Compound & Symmetry & Theory & Result & experimental value \\
\hline
NiPd intermetallic & P4/nmm, tetragonal & r2SCAN meta-GGA & maximum local magnetic moment 0.91 Bohr magnetons; saturation magnetization 0.47 T; magnitude of the spin polarisation P at the Fermi energy 53 %; energy by which FM order is favored over the best competing order 9 meV per magnetic atom & - \\
tetragonal TiH2 & - & GGA-PBE & bulk elastic modulus 141 GPa & bulk modulus 146 GPa (powder, synchrotron X-ray diffraction in a diamond anvil cell to 34 GPa) \\